Relaxed structures from a DFT study of Sc on B's site in BN (F-43m)

They can include metastable forms and reference structures, such as a clean host or a free molecule. Learned potentials proposed many of the starting structures, and made any amorphous part.

A periodic cell (B63N64Sc), relaxed in r2SCAN with forces of up to 0.16 eV/Å left:
128
Lattice="-7.2194 0 7.2194 0 7.2194 7.2194 -7.2194 7.2194 0" pbc="T T T"
Sc -7.221 7.219 0.03
B -1.805 3.61 1.804
B -3.609 5.414 1.804
N -2.707 2.705 2.704
N -4.513 4.512 2.704
N -6.322 6.321 2.705
N -8.117 8.116 2.705
B -1.806 1.804 3.61
B -3.61 3.608 3.609
B -9.03 5.408 3.621
B -5.415 5.413 3.61
B -1.806 5.413 3.606
B -7.22 7.218 3.612
B -3.61 7.219 3.611
B -5.41 9.029 3.621
B -7.219 10.829 3.611
N -4.513 2.706 4.51
N -6.316 4.512 4.511
N -2.708 4.511 4.509
N -8.123 6.316 4.513
N -4.514 6.314 4.511
N -9.926 8.122 4.511
N -6.317 8.121 4.512
N -8.124 9.924 4.511
B -3.608 1.805 5.413
B -9.029 3.618 5.41
B -5.414 3.61 5.413
B -1.807 3.607 5.413
B -10.82 5.41 5.41
B -7.219 5.413 5.415
B -3.612 5.412 5.414
B -9.025 7.219 5.415
B -5.415 7.217 5.415
B -7.221 9.023 5.414
B -3.62 9.028 5.41
B -5.411 10.819 5.411
N -6.32 2.708 6.319
N -8.123 4.513 6.315
N -4.515 4.512 6.313
N -9.925 6.315 6.315
N -6.319 6.316 6.315
N -2.71 6.319 6.317
N -11.73 8.119 6.318
N -8.122 8.12 6.315
N -4.515 8.121 6.314
N -9.926 9.924 6.313
N -6.318 9.923 6.314
N -8.12 11.728 6.317
B -7.218 3.612 7.219
B -3.61 3.609 7.22
B -9.024 5.414 7.22
B -5.415 5.414 7.218
B -10.825 7.22 7.218
B -7.22 7.219 7.219
B -3.614 7.217 7.218
B -9.025 9.023 7.218
B -5.415 9.023 7.22
B -12.59 9.068 7.244
B -7.221 10.825 7.218
B -3.611 10.828 7.217
B -9.069 12.588 7.243
N -8.118 2.708 8.115
N -9.927 4.512 8.12
N -6.316 4.514 8.121
N -11.73 6.321 8.115
N -8.121 6.317 8.119
N -4.515 6.315 8.121
N -9.925 8.122 8.121
N -6.318 8.121 8.119
N -2.71 8.116 8.116
N -8.123 9.923 8.12
N -4.513 9.925 8.121
N -11.7 9.959 8.122
N -9.958 11.698 8.123
N -6.322 11.728 8.117
N -13.347 8.309 8.303
N -8.312 13.347 8.302
B -5.409 3.62 9.029
B -7.22 5.414 9.024
B -3.621 5.408 9.029
B -9.024 7.217 9.024
B -5.416 7.22 9.023
B -10.819 9.03 9.03
B -7.219 9.023 9.023
B -3.612 9.023 9.024
B -9.03 10.817 9.029
B -5.415 10.826 9.024
B -12.587 7.247 9.068
B -14.409 9.07 9.068
B -7.249 12.587 9.067
B -9.071 14.408 9.068
N -8.124 4.511 9.923
N -9.927 6.314 9.923
N -6.316 6.315 9.922
N -8.123 8.122 9.922
N -4.513 8.122 9.924
N -9.927 9.926 9.927
N -6.316 9.925 9.924
N -11.732 11.73 9.927
N -11.7 8.123 9.957
N -13.535 9.958 9.957
N -8.124 11.699 9.957
N -9.959 13.533 9.957
B -5.411 5.409 10.82
B -7.22 7.218 10.825
B -9.029 9.028 10.82
B -5.415 9.023 10.826
B -10.83 10.828 10.83
B -7.221 10.827 10.829
B -10.83 14.436 10.83
N -8.12 6.318 11.725
N -9.956 8.122 11.701
N -6.321 8.119 11.725
N -11.731 9.927 11.731
N -8.123 9.955 11.701
N -13.536 11.702 11.702
N -9.928 11.73 11.731
N -11.704 13.534 11.701
B -9.064 7.245 12.591
B -7.246 9.062 12.592
B -14.413 12.594 12.592
B -12.595 14.413 12.592
N -8.295 8.293 13.356
N -13.364 13.364 13.356
N -9.956 9.955 13.533
N -11.704 11.703 13.534
B -9.066 9.064 14.408
B -12.594 12.592 14.409

A periodic cell (B63N64Sc, charge +2), relaxed in r2SCAN with forces of up to 0.14 eV/Å left:
128
Lattice="-7.2194 0 7.2194 0 7.2194 7.2194 -7.2194 7.2194 0" pbc="T T T"
Sc -7.22 7.223 0.14
N -2.706 2.705 2.701
N -4.513 4.512 2.702
N -6.326 6.324 2.695
N -8.113 8.112 2.694
B -1.808 1.807 3.6
B -3.61 3.608 3.601
B -0.004 3.616 3.611
B -5.412 5.41 3.601
B -7.219 7.218 3.605
B -3.604 7.214 3.611
N -4.512 2.707 4.506
N -6.315 4.513 4.508
N -2.71 4.51 4.506
N -8.123 6.316 4.511
N -4.515 6.313 4.508
N -9.924 8.123 4.508
N -6.317 8.121 4.511
N -8.125 9.923 4.508
B -3.607 1.808 5.401
B -5.412 3.611 5.401
B -1.809 3.605 5.401
B -7.218 5.413 5.408
B -3.614 5.41 5.401
B -9.025 7.22 5.408
B -5.415 7.216 5.408
B -7.222 9.023 5.408
B -3.616 9.024 5.409
B -5.414 10.823 5.41
N -6.312 2.713 6.317
N -8.12 4.514 6.317
N -4.513 4.511 6.31
N -9.924 6.318 6.317
N -6.318 6.316 6.315
N -2.715 6.31 6.315
N -11.725 8.127 6.317
N -8.122 8.121 6.315
N -4.516 8.119 6.316
N -9.927 9.925 6.31
N -6.32 9.922 6.317
N -8.129 11.723 6.316
B -5.359 1.859 7.213
B -7.215 3.615 7.212
B -3.61 3.609 7.194
B -9.023 5.415 7.215
B -5.415 5.414 7.211
B -1.861 5.358 7.211
B -10.823 7.223 7.211
B -7.22 7.218 7.212
B -3.617 7.213 7.211
B -9.024 9.023 7.211
B -5.416 9.022 7.215
B -7.225 10.822 7.211
N -8.112 2.709 8.118
N -9.925 4.513 8.123
N -6.314 4.515 8.122
N -11.728 6.326 8.118
N -8.121 6.317 8.122
N -4.516 6.313 8.122
N -9.924 8.124 8.123
N -6.319 8.119 8.121
N -2.711 8.11 8.117
N -8.126 9.922 8.122
N -4.515 9.923 8.123
N -11.69 9.967 8.136
N -9.968 11.69 8.135
N -6.328 11.726 8.118
N -13.296 8.359 8.317
N -8.36 13.298 8.313
B -9.025 3.612 9.02
B -5.408 3.629 9.025
B -10.826 5.413 9.02
B -7.22 5.415 9.019
B -3.63 5.407 9.025
B -9.023 7.218 9.019
B -5.417 7.219 9.019
B -10.809 9.03 9.026
B -7.219 9.021 9.019
B -3.614 9.023 9.02
B -9.031 10.809 9.025
B -5.414 10.825 9.02
B -12.57 7.246 9.061
B -14.41 9.087 9.061
B -7.249 12.57 9.059
B -9.088 14.408 9.06
N -8.123 4.512 9.925
N -9.926 6.315 9.925
N -6.317 6.316 9.926
N -8.123 8.122 9.926
N -4.514 8.121 9.925
N -9.924 9.924 9.937
N -6.317 9.924 9.925
N -11.733 11.733 9.938
N -11.692 8.135 9.967
N -13.523 9.966 9.966
N -8.135 11.691 9.965
N -9.966 13.522 9.966
B -9.026 5.413 10.82
B -5.416 5.414 10.822
B -7.221 7.218 10.822
B -3.617 7.222 10.83
B -12.624 9.033 10.842
B -9.025 9.023 10.822
B -5.415 9.023 10.821
B -10.829 10.828 10.829
B -7.216 10.822 10.83
B -9.034 12.623 10.842
N -8.123 6.316 11.726
N -9.95 8.12 11.713
N -6.318 8.12 11.726
N -11.73 9.929 11.742
N -8.121 9.949 11.713
N -13.538 11.708 11.714
N -9.93 11.728 11.741
N -11.71 13.536 11.713
B -9.053 7.235 12.594
B -7.238 9.051 12.595
B -9.026 10.833 12.628
B -14.423 12.606 12.595
B -10.825 12.632 12.629
B -12.608 14.422 12.595
N -8.267 8.263 13.38
N -13.394 13.393 13.382
N -9.95 9.949 13.541
N -11.709 11.708 13.541
B -9.06 9.056 14.405
B -10.83 10.828 14.435
B -12.601 12.599 14.407

A periodic cell (B63N64Sc, charge -2), relaxed in r2SCAN with forces of up to 0.19 eV/Å left:
128
Lattice="-7.2194 0 7.2194 0 7.2194 7.2194 -7.2194 7.2194 0" pbc="T T T"
N -2.703 2.708 2.701
N -4.51 4.516 2.701
N -6.316 6.327 2.704
N -8.113 8.12 2.706
B -5.412 1.807 3.611
B -7.218 3.617 3.611
B -3.606 3.612 3.61
B -9.023 5.413 3.621
B -5.412 5.419 3.614
B -10.825 7.219 3.612
B -7.215 7.223 3.616
B -9.02 9.025 3.616
N -4.51 2.71 4.507
N -6.313 4.516 4.507
N -2.705 4.514 4.506
N -8.119 6.32 4.51
N -4.509 6.319 4.507
N -9.923 8.125 4.509
N -6.312 8.127 4.51
N -8.121 9.929 4.508
B -3.605 1.807 5.405
B -5.412 3.615 5.406
B -1.801 3.61 5.407
B -7.217 5.417 5.406
B -3.607 5.419 5.406
B -9.021 7.223 5.407
B -5.41 7.223 5.406
B -7.215 9.028 5.406
N -6.317 2.715 6.315
N -8.12 4.517 6.312
N -4.51 4.517 6.31
N -9.922 6.32 6.313
N -6.314 6.321 6.313
N -2.705 6.324 6.311
N -11.728 8.121 6.315
N -8.117 8.126 6.313
N -4.511 8.126 6.311
N -9.922 9.928 6.311
N -6.311 9.928 6.311
N -8.118 11.726 6.312
B -10.828 3.614 7.218
B -7.219 3.617 7.223
B -9.022 5.417 7.223
B -5.409 5.416 7.222
B -10.822 7.221 7.223
B -7.217 7.222 7.222
B -3.611 7.224 7.221
B -9.023 9.029 7.223
B -5.41 9.028 7.222
B -10.824 10.835 7.223
B -7.214 10.828 7.222
B -9.058 12.593 7.246
Sc -7.205 0.047 7.251
B -12.582 9.077 7.252
N -8.114 2.718 8.114
N -9.925 4.515 8.118
N -6.312 4.517 8.119
N -11.724 6.326 8.116
N -8.119 6.32 8.117
N -4.511 6.319 8.117
N -9.921 8.126 8.118
N -6.315 8.124 8.116
N -2.709 8.12 8.112
N -8.12 9.929 8.118
N -4.508 9.929 8.118
N -11.688 9.966 8.119
N -9.957 11.706 8.118
N -6.317 11.724 8.114
N -13.328 8.339 8.311
N -8.298 13.342 8.282
B -9.018 3.616 9.014
B -5.402 3.624 9.023
B -10.824 5.419 9.015
B -7.218 5.416 9.018
B -3.616 5.412 9.02
B -9.023 7.221 9.018
B -5.41 7.224 9.017
B -10.812 9.037 9.022
B -7.216 9.029 9.016
B -3.61 9.023 9.014
B -9.026 10.828 9.021
B -5.415 10.828 9.014
B -7.239 12.599 9.043
B -9.051 14.411 9.043
B -12.59 7.255 9.055
B -14.41 9.071 9.057
N -8.12 4.516 9.922
N -9.923 6.319 9.922
N -6.314 6.319 9.921
N -8.12 8.126 9.921
N -4.51 8.125 9.921
N -9.922 9.934 9.924
N -6.314 9.927 9.921
N -11.727 11.737 9.925
N -11.694 8.128 9.956
N -13.533 9.964 9.96
N -8.117 11.708 9.954
N -9.951 13.539 9.951
B -9.021 5.418 10.83
B -10.827 7.227 10.832
B -7.218 7.221 10.829
B -12.625 9.036 10.843
B -9.026 9.035 10.823
B -14.434 10.833 10.834
B -10.826 10.835 10.836
B -12.627 12.632 10.825
N -8.121 6.321 11.722
N -9.955 8.129 11.695
N -6.316 8.122 11.723
N -11.727 9.933 11.729
N -8.12 9.963 11.692
N -13.533 11.706 11.696
N -9.925 11.736 11.728
N -11.701 13.538 11.7
B -9.057 7.253 12.586
B -10.834 9.035 12.623
B -7.248 9.067 12.582
B -12.626 10.829 12.623
B -9.027 10.84 12.621
B -14.411 12.598 12.592
B -10.82 12.631 12.624
B -12.603 14.408 12.591
N -8.302 8.312 13.338
N -13.372 13.355 13.356
N -9.955 9.961 13.533
N -11.699 11.708 13.535
B -9.051 9.058 14.416
B -12.612 12.607 14.419

A periodic cell (B63N64Sc, charge -2, atomic moments summing to 0.8 μB), relaxed in r2SCAN with forces of up to 0.30 eV/Å left:
128
Lattice="-7.2194 0 7.2194 0 7.2194 7.2194 -7.2194 7.2194 0" pbc="T T T"
Sc -7.222 7.229 0.041
N -2.707 2.705 2.703
N -4.514 4.512 2.703
N -6.321 6.319 2.706
N -8.117 8.117 2.705
B -3.61 3.609 3.607
B -5.417 5.414 3.609
B -7.219 7.218 3.612
B -3.609 7.222 3.612
B -9.022 9.023 3.609
N -4.512 2.706 4.508
N -6.316 4.511 4.51
N -2.708 4.51 4.508
N -8.123 6.316 4.512
N -4.514 6.313 4.508
N -9.926 8.123 4.508
N -6.316 8.121 4.512
N -8.123 9.925 4.509
B -5.416 3.609 5.416
B -7.219 5.413 5.413
B -3.613 5.414 5.416
B -9.026 7.22 5.413
B -5.413 7.217 5.412
B -10.827 9.022 5.416
B -7.22 9.024 5.413
B -9.023 10.826 5.416
B -5.41 10.821 5.411
N -6.32 2.712 6.315
N -8.123 4.513 6.313
N -4.513 4.511 6.311
N -9.925 6.315 6.314
N -6.317 6.316 6.314
N -2.716 6.317 6.315
N -11.724 8.119 6.315
N -8.123 8.121 6.315
N -4.515 8.122 6.313
N -9.927 9.926 6.311
N -6.317 9.924 6.313
N -8.12 11.723 6.315
B -7.219 3.611 7.219
B -3.609 3.609 7.22
B -9.025 5.413 7.219
B -5.412 5.411 7.218
B -10.826 7.218 7.219
B -7.22 7.218 7.218
B -3.613 7.218 7.218
B -9.028 9.026 7.218
B -5.415 9.024 7.219
B -12.592 9.064 7.244
B -7.22 10.825 7.219
B -9.064 12.593 7.243
N -8.117 2.711 8.117
N -9.926 4.51 8.12
N -6.315 4.513 8.121
N -11.725 6.32 8.119
N -8.122 6.316 8.118
N -4.514 6.314 8.121
N -9.925 8.123 8.122
N -6.318 8.121 8.118
N -2.714 8.116 8.117
N -8.125 9.924 8.121
N -4.513 9.926 8.12
N -11.697 9.962 8.119
N -9.961 11.696 8.12
N -6.322 11.725 8.117
N -13.33 8.324 8.307
N -8.327 13.331 8.307
B -9.021 3.61 9.023
B -10.826 5.415 9.023
B -7.22 5.412 9.025
B -9.027 7.217 9.026
B -5.413 7.22 9.025
B -10.823 9.032 9.03
B -7.22 9.025 9.025
B -3.612 9.021 9.023
B -12.626 10.837 9.031
B -9.033 10.819 9.031
B -5.418 10.825 9.023
B -10.837 12.624 9.03
B -12.593 7.25 9.06
B -14.403 9.064 9.061
B -7.253 12.593 9.058
B -9.066 14.405 9.061
N -8.123 4.511 9.923
N -9.927 6.314 9.924
N -6.316 6.315 9.922
N -8.124 8.122 9.922
N -4.513 8.122 9.923
N -9.928 9.924 9.926
N -6.317 9.925 9.924
N -11.732 11.731 9.926
N -11.7 8.121 9.961
N -13.536 9.959 9.961
N -8.124 11.699 9.959
N -9.959 13.533 9.96
B -9.023 5.414 10.827
B -7.22 7.218 10.826
B -12.628 9.03 10.839
B -9.03 9.029 10.821
B -5.416 9.023 10.826
B -14.435 10.83 10.832
B -10.83 10.828 10.831
B -7.225 10.828 10.831
B -12.63 12.628 10.822
B -9.03 12.627 10.84
B -10.83 14.434 10.831
N -8.121 6.317 11.724
N -9.956 8.121 11.699
N -6.32 8.12 11.724
N -11.731 9.926 11.731
N -8.123 9.955 11.699
N -13.536 11.703 11.701
N -9.928 11.729 11.731
N -11.703 13.533 11.699
B -9.059 7.246 12.6
B -10.837 9.029 12.629
B -7.251 9.057 12.6
B -9.03 10.835 12.63
B -14.41 12.602 12.603
B -10.822 12.628 12.63
B -12.6 14.409 12.601
N -8.31 8.305 13.348
N -13.353 13.354 13.353
N -9.959 9.957 13.535
N -11.703 11.701 13.535
B -9.059 9.056 14.408
B -10.831 10.829 14.434
B -12.603 12.603 14.411

A periodic cell (B63N64Sc, charge -1, atomic moments summing to 0.4 μB), relaxed in r2SCAN with forces of up to 0.19 eV/Å left:
128
Lattice="-7.2194 0 7.2194 0 7.2194 7.2194 -7.2194 7.2194 0" pbc="T T T"
Sc -7.219 7.216 0.031
N -2.705 2.702 2.7
N -4.512 4.509 2.701
N -6.319 6.318 2.704
N -8.118 8.112 2.704
B -3.608 3.606 3.607
B -5.414 5.411 3.611
B -1.804 5.412 3.608
B -7.219 7.215 3.612
B -3.609 7.219 3.611
B -9.024 9.02 3.611
B -5.41 9.027 3.621
B -7.217 10.824 3.61
N -4.511 2.704 4.506
N -6.314 4.509 4.507
N -2.707 4.508 4.507
N -8.121 6.313 4.511
N -4.512 6.312 4.508
N -9.925 8.119 4.509
N -6.316 8.118 4.51
N -8.123 9.921 4.507
B -3.608 1.801 5.409
B -5.414 3.608 5.409
B -7.218 5.41 5.409
B -3.61 5.411 5.409
B -9.024 7.216 5.41
B -5.414 7.214 5.409
B -7.219 9.021 5.409
B -3.619 9.027 5.407
B -9.023 10.822 5.409
N -6.318 2.709 6.314
N -8.121 4.511 6.312
N -4.512 4.509 6.31
N -9.924 6.313 6.313
N -6.317 6.314 6.314
N -2.708 6.316 6.313
N -11.73 8.116 6.314
N -8.121 8.118 6.313
N -4.514 8.118 6.312
N -9.926 9.922 6.31
N -6.316 9.921 6.312
N -8.12 11.723 6.314
B -7.219 3.61 7.219
B -9.023 5.411 7.22
B -5.412 5.41 7.218
B -10.826 7.216 7.219
B -7.219 7.216 7.218
B -3.612 7.215 7.218
B -9.025 9.022 7.219
B -5.414 9.02 7.219
B -12.59 9.068 7.245
B -10.829 10.826 7.22
B -7.218 10.823 7.219
B -3.608 10.825 7.217
B -9.067 12.584 7.245
N -8.118 2.711 8.114
N -9.926 4.509 8.117
N -6.315 4.511 8.118
N -11.729 6.318 8.114
N -8.12 6.315 8.117
N -4.514 6.312 8.117
N -9.925 8.12 8.118
N -6.317 8.118 8.117
N -2.71 8.113 8.114
N -8.123 9.922 8.118
N -4.511 9.922 8.118
N -11.696 9.956 8.12
N -9.962 11.695 8.12
N -6.32 11.722 8.114
N -13.345 8.317 8.298
N -8.311 13.333 8.3
B -9.022 3.609 9.018
B -5.408 3.616 9.025
B -10.826 5.412 9.018
B -7.22 5.411 9.02
B -3.621 5.405 9.025
B -9.025 7.215 9.02
B -5.413 7.217 9.019
B -10.818 9.028 9.025
B -7.218 9.022 9.02
B -3.612 9.019 9.019
B -9.03 10.817 9.026
B -5.415 10.823 9.018
B -12.592 7.247 9.058
B -14.412 9.064 9.056
B -7.246 12.586 9.058
B -9.064 14.404 9.057
N -8.122 4.51 9.921
N -9.926 6.313 9.922
N -6.316 6.313 9.92
N -8.122 8.12 9.921
N -4.513 8.119 9.921
N -9.926 9.924 9.925
N -6.316 9.922 9.921
N -11.731 11.728 9.925
N -11.7 8.121 9.955
N -13.535 9.954 9.955
N -8.122 11.697 9.957
N -9.957 13.53 9.954
B -7.219 7.216 10.826
B -9.028 9.027 10.821
B -5.414 9.02 10.827
B -10.829 10.826 10.832
B -7.221 10.826 10.83
B -12.63 12.625 10.821
B -9.028 12.624 10.841
B -10.828 14.433 10.828
N -8.121 6.316 11.724
N -9.956 8.121 11.699
N -6.317 8.116 11.723
N -11.731 9.925 11.729
N -8.123 9.954 11.696
N -13.536 11.697 11.695
N -9.927 11.728 11.729
N -11.701 13.531 11.698
B -9.059 7.246 12.59
B -7.246 9.061 12.589
B -12.629 10.819 12.625
B -9.028 10.834 12.626
B -14.41 12.591 12.589
B -10.821 12.626 12.627
B -12.598 14.406 12.59
N -13.363 13.351 13.349
N -8.292 8.299 13.35
N -9.955 9.951 13.533
N -11.7 11.698 13.533
B -9.055 9.057 14.411
B -12.601 12.594 14.41

A periodic cell (B63N64Sc, charge +1, atomic moments summing to 0.9 μB), relaxed in r2SCAN with forces of up to 0.15 eV/Å left:
128
Lattice="-7.2194 0 7.2194 0 7.2194 7.2194 -7.2194 7.2194 0" pbc="T T T"
Sc -7.217 7.213 0.108
N -2.705 2.702 2.697
N -4.513 4.509 2.698
N -6.323 6.32 2.694
N -8.115 8.11 2.694
B -1.807 1.804 3.604
B -3.608 3.605 3.601
B -0.001 3.612 3.609
B -5.41 5.408 3.603
B -7.219 7.215 3.606
B -3.604 7.214 3.611
N -4.51 2.704 4.503
N -6.314 4.51 4.504
N -2.707 4.508 4.504
N -8.121 6.313 4.508
N -4.513 6.311 4.505
N -9.924 8.119 4.506
N -6.316 8.118 4.507
N -8.123 9.921 4.506
B -3.605 1.804 5.404
B -5.411 3.609 5.403
B -1.807 3.603 5.404
B -7.216 5.41 5.409
B -3.612 5.408 5.404
B -9.023 7.217 5.41
B -5.414 7.213 5.409
B -7.22 9.02 5.409
B -3.617 9.023 5.408
B -5.412 10.82 5.409
N -6.313 2.709 6.313
N -8.119 4.511 6.313
N -4.513 4.509 6.307
N -9.924 6.315 6.313
N -6.317 6.314 6.311
N -2.711 6.31 6.313
N -11.725 8.122 6.313
N -8.121 8.118 6.312
N -4.514 8.116 6.312
N -9.926 9.923 6.309
N -6.318 9.921 6.312
N -8.125 11.724 6.313
B -7.214 3.612 7.212
B -3.61 3.607 7.201
B -9.021 5.413 7.215
B -5.414 5.412 7.212
B -10.822 7.22 7.213
B -7.219 7.216 7.213
B -3.615 7.212 7.212
B -9.023 9.02 7.213
B -5.416 9.019 7.214
B -12.578 9.076 7.219
B -7.223 10.82 7.212
B -9.079 12.575 7.22
N -8.114 2.707 8.113
N -9.925 4.511 8.117
N -6.314 4.512 8.117
N -11.729 6.322 8.113
N -8.12 6.316 8.117
N -4.514 6.311 8.118
N -9.924 8.122 8.119
N -6.318 8.118 8.117
N -2.71 8.11 8.114
N -8.125 9.922 8.118
N -4.514 9.922 8.117
N -11.693 9.962 8.127
N -9.965 11.689 8.128
N -6.325 11.726 8.114
N -13.309 8.341 8.307
N -8.346 13.308 8.309
B -9.024 3.611 9.02
B -5.407 3.624 9.025
B -10.825 5.411 9.02
B -7.219 5.413 9.019
B -3.627 5.405 9.025
B -9.022 7.216 9.019
B -5.417 7.217 9.018
B -10.812 9.028 9.026
B -7.219 9.019 9.018
B -3.614 9.021 9.02
B -9.031 10.809 9.026
B -5.414 10.822 9.019
B -12.573 7.243 9.063
B -14.409 9.079 9.061
B -7.248 12.571 9.063
B -9.083 14.406 9.062
N -8.121 4.51 9.921
N -9.925 6.314 9.922
N -6.316 6.313 9.921
N -8.123 8.12 9.922
N -4.513 8.118 9.921
N -9.925 9.922 9.931
N -6.318 9.923 9.92
N -11.732 11.73 9.931
N -11.694 8.127 9.96
N -13.526 9.96 9.959
N -8.131 11.69 9.961
N -9.964 13.522 9.961
B -9.024 5.412 10.821
B -5.413 5.411 10.82
B -7.219 7.216 10.82
B -3.615 7.218 10.829
B -12.625 9.029 10.841
B -9.026 9.022 10.82
B -5.415 9.022 10.819
B -10.829 10.826 10.828
B -7.217 10.82 10.83
B -9.032 12.622 10.842
N -8.12 6.315 11.723
N -9.95 8.119 11.706
N -6.317 8.118 11.721
N -11.729 9.926 11.734
N -8.122 9.947 11.706
N -13.536 11.704 11.706
N -9.929 11.726 11.735
N -11.707 13.532 11.706
B -9.055 7.235 12.591
B -7.237 9.052 12.592
B -9.026 10.833 12.628
B -14.418 12.6 12.592
B -10.822 12.629 12.628
B -12.602 14.417 12.592
N -8.27 8.266 13.371
N -13.385 13.384 13.37
N -9.95 9.947 13.533
N -11.706 11.703 13.535
B -9.059 9.055 14.405
B -10.828 10.825 14.434
B -12.597 12.595 14.405
